DFT results

HfSe2 (hafnium diselenide) (#14), under biaxial strain of -1% in the (100) plane by r²SCAN (remark: without LO-TO splitting) -> highest phonon wavenumber at q = 0 (without LO–TO splitting) 248 cm^-1
Y3Si6N11 (#100), +1% [001] uniaxial strain by MACE-MPA-0+D3(BJ) (machine-learned potential) -> strain energy per atom 1.049 meV/atom, uniaxial stress σ (positive in tension) 2.840 GPa
Cd2MgSeTe2 (P3m1) by r2SCAN+rVV10 -> calculated lowest direct bandgap 0.920 eV
ordered Hf0.25Zr0.75S2 (#12) by WC (remark: doubtful: it includes the strain energy of another functional's geometry) -> formation energy -1.45 eV per atom
PbSiF6 (lead fluosilicate) (#148), under biaxial strain of -0.5% in the (10-10) plane by LDA -> CBM effective mass 0.86 m0
KBiTe2 (R-3m), -0.8% biaxial strain in the (0001) plane by SevenNet-l3i5 (machine-learned potential) -> strain energy per atom 0.662 meV/atom, average in-plane stress (tensile positive) -0.350 GPa
Hg4NaAs3 (#123) by GGA-PBEsol (remark: doubtful: it relaxed to a cell whose proportions differ from the given one's by over 8%) -> N(E) within ~0.2 eV of EF 0.247 states/eV per atom
TiLa2ZnO6 (#148) by GGA-PBE -> calculated density 6.416 g/cm3, average nearest-neighbor distance 2.067 angstrom, unit-cell parameter a 5.676 angstrom, c 13.55 angstrom, average Zn-site bond length (6 nearest neighbors) 2.114 angstrom
ordered Si0.5Ge0.5 (#156), at a pressure of 3 GPa by GGA-PBEsol -> calculated lowest direct bandgap 0.468 eV
L21 InAg2La, under biaxial strain of +0.75% in the (110) plane by GGA-PBEsol -> volume per atom 22.6 Å3/atom [observed: unstrained InAg2La (Fm-3m): volume 22.90 Å³/atom (diffraction)]
MnP-type platinum monogermanide, under biaxial strain of +1.6% in the (001) plane, other dimensions fixed by r²SCAN -> average nearest-neighbor distance 2.493 angstrom, distance from germanium to the closest atom in its first coordination shell 2.493 angstrom, largest Ge–ligand distance in the first coordination shell 2.736 angstrom
CoNi3Ge4 (Pm), -3% uniaxial strain along [001], other dimensions held by GGA-PBE -> N(E) within ~0.2 eV of EF 0.327 states/eV per atom